{"compound": "Pd-Ni-Ag-In compound PdNi₂AgIn₆", "space_group": "Pm, No. 6", "method": "LDA", "density of states within about 0.2 eV of the Fermi level [states/eV per atom]": 0.274}
{"compound": "ScGeIO6", "space_group": "P312", "system": "on the lattice of ScPbIO6", "method": "mBJ", "onset of strong absorption (10 per μm) [eV]": 3.808, "reflectance at 589 nm [%]": 11.74, "refractive index at 589 nm": 2.042, "extinction coefficient at 589 nm": 0.000, "refractive index at 193 nm": 2.030, "extinction coefficient at 193 nm": 0.775}
{"compound": "tin silicide SnSi₅", "space_group": "R32, No. 155", "method": "PET-OMat-S (machine-learned potential)", "formation energy [eV/atom]": 0.09}
{"compound": "hafnium selenide HfSe", "space_group": "P6₃/mmc, No. 194", "method": "LDA", "formation energy [eV/atom]": -1.24}
{"compound": "AgCuHgGeS₄", "space_group": "Ama2, No. 40", "method": "PBEsol", "density of states within about 0.4 eV of the Fermi level [states/eV per atom]": 0.361}
{"compound": "Au₂ClF₃", "space_group": "C2, No. 5", "system": "+1.8% shear strain between [001] and [010]", "method": "r2SCAN+D3(BJ)", "energy relative to the unstrained cell [meV/atom]": -0.482, "shear stress [GPa]": -0.154}
{"compound": "CsMnFeO6", "space_group": "P-31c", "method": "MS0", "remark": "not the ground state; doubtful: it includes the strain energy of another functional's geometry", "formation energy [eV/atom]": -1.37}
{"compound": "tantalum mercury nitride Ta₃HgN", "space_group": "Cmcm, No. 63", "system": "on the lattice of Ta3ZnN", "method": "PBEsol", "density of states within about 0.2 eV of the Fermi level [states/eV per atom]": 0.444}
{"compound": "C₆H₆BFO₂", "space_group": "P2₁/c, No. 14", "system": "+2% biaxial strain in the (010) plane, other dimensions held", "method": "r2SCAN+D3(BJ)", "theoretical band gap [eV]": 4.11}
{"compound": "Ru-Rh-Co-Al compound RuRhCo₂Al₄", "space_group": "I4/mmm, No. 139", "system": "+1.5% biaxial strain in the (001) plane", "method": "r2SCAN", "strain normal to the (001) plane [%]": -0.914}
{"compound": "Zr4CrS4", "space_group": "I4/m", "method": "MACE-MPA-0 (machine-learned potential)", "remark": "without LO-TO splitting", "highest zone-center phonon [cm-1]": 294}
{"compound": "Sr-Pd-Al compound SrPdAl", "space_group": "P-62m, No. 189", "method": "PET-OMat-S (machine-learned potential)", "volume [Å³/atom]": 22.8}
{"compound": "cristobalite-type germanium dioxide", "space_group": "P4₁2₁2, No. 92", "system": "+3.6% shear strain between [100] and [001]", "lab value": "unstrained GeO2 (rutile, P42/mnm): band gap = 4.6 eV (single crystal, spectroscopic ellipsometry)", "method": "r2SCAN+rVV10", "theoretical smallest direct gap [eV]": 4.139}
{"compound": "Y3NiZn2Al3", "space_group": "P-62m", "system": "-2% uniaxial strain along [0001]", "method": "LAK", "density of states within about 0.2 eV of the Fermi level [states/eV per atom]": 0.533}
{"compound": "calcium yttrium oxide CaY₂O₄", "space_group": "Fd-3m, No. 227", "system": "on the lattice of CaLa2O4", "method": "MACE-MPA-0+D3(BJ) (machine-learned potential)", "shear modulus (Hill average) [GPa]": 39.81, "Young's modulus (Hill average) [GPa]": 95.46, "elastic constant C11 [GPa]": 93.62, "elastic constant C12 [GPa]": 32.51, "elastic constant C44 [GPa]": 47.51, "Poisson's ratio (Hill average)": 0.199}
{"compound": "AgInS₂O₈", "space_group": "C2/m, No. 12", "method": "HSE06", "theoretical smallest direct gap [eV]": 4.529, "median energy of the optical transitions [eV]": 13.47}
{"compound": "Cs2HAuCl6", "space_group": "I4/mmm", "method": "PET-OMat-S (machine-learned potential)", "remark": "without LO-TO splitting", "highest zone-center phonon [cm-1]": 798}
{"compound": "Fe2PtNiN", "space_group": "P4/mmm", "system": "at 10 GPa", "method": "HSE06", "remark": "doubtful: the cells may be in different spin or electronic states, so their differences needn't come from the stated change", "bulk modulus [GPa]": 228}
{"compound": "Co4NiVS8", "space_group": "R3m", "system": "+3% biaxial strain in the (0001) plane, other dimensions held", "method": "r2SCAN+rVV10", "largest spin moment on one atom [μB]": 2.240}
{"compound": "rock-salt tantalum carbide", "space_group": "Fm-3m, No. 225", "system": "-1.6% biaxial strain in the (001) plane", "method": "PBEsol", "density of states within about 0.2 eV of the Fermi level [states/eV per atom]": 0.297, "mean Fermi velocity [10⁵ m/s]": 9.962, "energy relative to the unstrained cell [meV/atom]": 16.83, "mean in-plane stress, positive in tension [GPa]": -15.92}
{"compound": "calcium magnesium rhodium oxide Ca₂MgRhO₆", "space_group": "R-3, No. 148", "method": "v2-sregTM", "density of states within about 0.2 eV of the Fermi level [states/eV per atom]": 0.205, "spin polarisation near the Fermi level [%]": 22.02, "largest spin moment on one atom [μB]": 1.364}
{"compound": "Ba2BiTaO6", "space_group": "R-3", "system": "at 6 GPa", "lab value": "Ba2BiTaO6 (R-3): band gap = 3.2 eV (film, 40 nm, optical absorption)", "method": "revTPSS", "theoretical band gap [eV]": 2.40}
{"compound": "Y₄Sb₃Te", "space_group": "Pmm2, No. 25", "method": "BEEF-vdW", "density of states within about 0.2 eV of the Fermi level [states/eV per atom]": 0.367}
{"compound": "V-Ru compound VRu₃", "space_group": "Pm-3m, No. 221", "method": "r2SCAN", "density [g/cm³]": 10.93, "mean distance to the nearest neighbour [Å]": 2.669, "lattice constant a [Å]": 3.775, "mean distance from the Ru site to its 12 nearest neighbours [Å]": 2.669}